DFT-PBE run on gray antimony (Sb), -0.75% uniaxial strain along [1-100] finished: mean atomic volume = 31.7 Å³/atom [lab value: unstrained Sb (R-3m): volume = 30.14 Å³/atom (diffraction)]
DFT-PBEsol run on rhombohedral ordered Cd0.2Mg0.8S0.6Se0.4 (R3m) finished: mean atomic volume = 24.4 Å³/atom
DFT-PBE run on monoclinic Fe1 Mn1 O6 Sb2 (Cm) finished: mean atomic volume = 13.6 Å³/atom
PET-MAD-S 1.6 (machine-learned potential) run on cubic ordered AlSb0.25As0.75 (P-43m), +0.75% biaxial strain in the (001) plane finished: mean atomic volume = 24.7 Å³/atom